First-principles data

Crystal  Symmetry  Case  Theory  Result  experiment
Ta3Te4Se2  C2/m  -  r2SCAN+D4  shear modulus 23 GPa; Young's modulus 56 GPa  -
tetragonal ZrNi₂Si₃  No. 139  -  r2SCAN meta-GGA  volume 13.9 Å³/atom  -
orthorhombic Cu₂SnSe₂S  No. 36  -  HSE06 hybrid DFT  theoretical least direct gap 0.46 eV; theoretical band gap with spin-orbit coupling 0.44 eV  -
Ba2SrTi2O7  I4/mmm  -  HSE06 hybrid DFT  net magnetic moment 0.00 μB/atom  -
Mg3Au  P-3c1  (10-10) surface  the study of adsorption in HSE06 (starting from r2SCAN's structures)  adsorption energy of H by HSE06 -0.199 eV; adsorption energy of CO by HSE06 -0.22 eV; adsorption energy of H less that of CO by HSE06 0.02 eV  -
triclinic La₁₂In₂₀O₄₇S  No. 1  -  HSE06 hybrid DFT  formation energy -2.29 eV/atom  -
orthorhombic CaSc₅Pd₆  No. 65  -  r2SCAN meta-GGA  formation energy -0.86 eV/atom  -
Bi4TeS2  R-3m  -  r2SCAN+D4  shear modulus 19 GPa; Young's modulus 49 GPa  -
tetragonal AgZnGaTe₃  No. 122  -  r2SCAN+rVV10  density 5.87 g/cm³; energy above competing phases 9 meV/atom; cohesive energy 2.92 eV/atom  -
monoclinic NaInW₂O₈ (sodium indium tungstate)  No. 13  -  DD-r2SCANH with spin-orbit coupling  theoretical band gap 5.81 eV  -
tetragonal Nb₄N₃  -  -  DFT (PBEsol)  volume 11.7 Å³/atom  -
trigonal PtBi₂ (platinum dibismuthide)  No. 157  (0001) face  rev-vdW-DF2  surface energy 0.34 J/m2  -
(111) monoclinic Zr₂AlGe surface  No. 11  -  r2SCAN meta-GGA  work function 4.28 eV  -
trigonal SrIr₂P₂  No. 154  -  r2SCAN meta-GGA  net magnetic moment 0.00 μB/atom  -
(041) orthorhombic Ca₃Zn₂Sn₃ surface  No. 63  -  r2SCAN meta-GGA  surface energy 0.63 J/m2  -
PbSb2O6-type strontium metaantimonate  No. 162  -  HSE06 hybrid DFT  volume 14.5 Å³/atom  volume = 14.35 Å³/atom (294 K, diffraction)
olivine magnesium orthogermanate  -  -  r2SCAN meta-GGA  bulk modulus 123 GPa  bulk modulus = 122.6 GPa (olivine, 298 K)
YPtSb  F-43m  -  the study of doping limits (r2SCAN, against HSE06's band edges)  n-type doping limit below the conduction-band bottom -0.54 eV  -
monoclinic Y₅Ru₂O₁₂  No. 12  -  HSE06 hybrid DFT  theoretical band gap 2.25 eV  -
tetragonal CsTl₄Bi₂  No. 136  -  r2SCAN+rVV10  formation energy -0.15 eV/atom  -
orthorhombic Sc₃Ag  No. 74  -  r2SCAN meta-GGA  formation energy -0.13 eV/atom  -
triclinic Be₃₅FeSe₃₆  No. 1  -  HSE06 hybrid DFT  theoretical band gap 3.19 eV  -
rhombohedral ScHf₄N₅  No. 166  dilute solid solution of molybdenum  r2SCAN meta-GGA  heat of solution of Mo on Hf's site 0.64 eV; heat of solution of Mo on Hf's site at saturation 0.79 eV; change of volume by one atom of Mo on Hf's site -2.2 Å³  -
SmCu2Si2  I4/mmm  (103) surface  the study of adsorption in BEEF-vdW (on RPBE's structures)  spread of the adsorption energy of OH over BEEF-vdW's ensemble 0.21 eV; spread of the adsorption energy of Cl over BEEF-vdW's ensemble 0.16 eV; spread of the adsorption energy of Cl less that of OH over BEEF-vdW's ensemble 0.08 eV  -
triclinic Sr₃Al₃N₅  No. 2  -  r2SCAN meta-GGA  net magnetic moment 0.00 μB/atom  -
(110) cubic TiNbRe₂ surface  No. 225  -  r2SCAN meta-GGA  surface energy 3.15 J/m2  -
orthorhombic HgCd₂Se₂S  No. 36  -  HSE06 with spin-orbit coupling where it matters, at 300 K  density-of-states mass of the holes in HSE06 0.89 mₑ  -
orthorhombic Ni₅Al₆  No. 71  -  r2SCAN meta-GGA  elongation of the equilibrium shape 1.02; flatness of the equilibrium shape 1.01; mean surface energy of the equilibrium shape 1.792 J/m²; formation energy of a 5 nm particle -0.457 eV per atom; sphericity of the equilibrium shape 0.93  -
hexagonal Ni₃Sn  -  -  r2SCAN meta-GGA  volume 12.5 Å³/atom  volume = 12.89 Å³/atom (diffraction)
CaHfN2  R-3m  -  r2SCAN meta-GGA  formation energy -1.84 eV/atom  -
(112) orthorhombic Fe₃Pt₄Ga surface  No. 47  -  r2SCAN meta-GGA  work function 4.77 eV  -
(100) half-Heusler ZrNiBi surface  -  NSP calculation  r2SCAN+rVV10  work function 4.02 eV  -